{"compound": "Sn2NiAuCu", "space_group": "P3m1", "method": "PET-OMat-S (machine-learned potential)", "V/N [Å^3/atom]": 18.1}
{"compound": "InBr", "space_group": "Fm-3m", "measured": "InBr (Cmcm): volume = 32.67 Å³/atom (diffraction)", "method": "hybrid DFT (HSE06)", "V/N [Å^3/atom]": 37.6}
{"compound": "PtNiRh6", "space_group": "Cmmm", "method": "MACE-MPA-0 (machine-learned potential)", "V/N [Å^3/atom]": 14.0}
{"compound": "Pb2IrCa", "space_group": "Cmcm", "method": "hybrid DFT (HSE06)", "V/N [Å^3/atom]": 24.1}
{"compound": "InCo2FeN", "space_group": "P4/mmm", "method": "hybrid DFT (HSE06)", "remark": "doubtful", "V/N [Å^3/atom]": 11.5}
{"compound": "cubic diamond (carbon)", "measured": "volume = 5.67 Å³/atom (293 K, diffraction)", "method": "AIREBO (force field)", "V/N [Å^3/atom]": 5.6}
{"compound": "CeBr3", "space_group": "P63/m", "method": "DFT (r2SCAN)", "V/N [Å^3/atom]": 31.0}
{"compound": "MnAl", "space_group": "Pm-3m", "system": "-1.5% uniaxial strain along [111]", "method": "DFT (r2SCAN)", "remark": "doubtful", "V/N [Å^3/atom]": 13.7}
{"compound": "Sn3TiS4Se4", "space_group": "Pm", "method": "r2SCAN+rVV10", "V/N [Å^3/atom]": 24.1}
{"compound": "layered lithium cobalt oxide", "space_group": "R-3m", "measured": "volume = 8.04 Å³/atom (298 K, diffraction)", "method": "DFT (r2SCAN)", "V/N [Å^3/atom]": 7.9}
{"compound": "Pt6Ta7", "space_group": "R-3m", "method": "HSE12s", "V/N [Å^3/atom]": 16.6}
{"compound": "Nb3V3Ge2Si", "space_group": "P-62m", "method": "DFT-PBEsol", "V/N [Å^3/atom]": 14.9}
{"compound": "In3NaSb2Te2", "space_group": "P-4m2", "method": "SCAN+rVV10", "V/N [Å^3/atom]": 36.1}
{"compound": "Li4CoY5", "space_group": "P4/mmm", "method": "DFT (r2SCAN)", "V/N [Å^3/atom]": 24.6}
{"compound": "SnZnNa2SSe3", "space_group": "Cm", "method": "hybrid DFT (HSE06)", "V/N [Å^3/atom]": 25.5}
{"compound": "CdNaF3", "space_group": "R3c", "method": "vdW-DF3-opt2", "V/N [Å^3/atom]": 14.4}